DFT results

zinc-blende magnesium telluride by PBE+D3 => theoretical band-gap energy 2.58 eV; vs experiment: band gap = 3.5 eV (quoted in the Experimental column of Table 1)
tetragonal RuCoAl2 (P4/mmm, No. 123), neutral Ru vacancy (VRu), 32-atom cell, from the pure elements by MACE-MPA-0 (machine-learned potential) => formation enthalpy 1.61 eV
orthorhombic Nb2AsP (Imm2, No. 44), (100) surface plane, 6.8 Å film by PBE => γ_surf 2.32 J/m^2
monoclinic WMo3SeTe7 (Pm, No. 6), 2D sheet, 1 layer by PBE+D3(BJ) => D(E) averaged from about 0.2 eV below to about 0.2 eV above EF 0.291 states/eV per atom
ThTl3, (111) slab, about 11 Å thick by PBEsol => vacuum work function 3.76 eV
orthorhombic TiWTa4Al18 (Cmmm, No. 65), neutral Al vacancy (VAl) (next to 8 Al and 4 Ta), 48-atom cell, from the pure elements by r2SCAN (remark: doubtful: it includes the strain energy of another functional's geometry) => formation enthalpy 2.59 eV
monoclinic Pd2TeSeS2 (Pc, No. 7) by PBEsol => mean Se–neighbor distance (3 nearest neighbors) 2.394 angstrom, mean Te–neighbor distance (3 nearest neighbors) 2.523 angstrom
monoclinic In3Ga5Al2As10 (Pm, No. 6) by PET-OMat-S (machine-learned potential) => volume per atom 25.4 Å^3/atom
hafnium oxide, (001) slab, about 10 Å thick, with Se for the outermost O by LDA => electron affinity (EA) 4.64 eV
tetragonal CoAgAl2 (P4/mmm, No. 123), (110) surface plane, 8.1 Å film by r2SCAN (remark: doubtful) => spin polarization ratio near the Fermi energy 19.03 %
cubic nickel(II) sulfide (Fm-3m, No. 225) by r2SCAN (remark: doubtful: it includes the strain energy of another functional's geometry) => E_form -0.33 eV per atom; vs experiment: NiS (phase not stated): formation enthalpy = -79 kJ/mol
triclinic SiGeS2Se2 (P1, No. 1) by LDA (remark: doubtful) => orientationally averaged effective hole mass (harmonic average) 0.460 m₀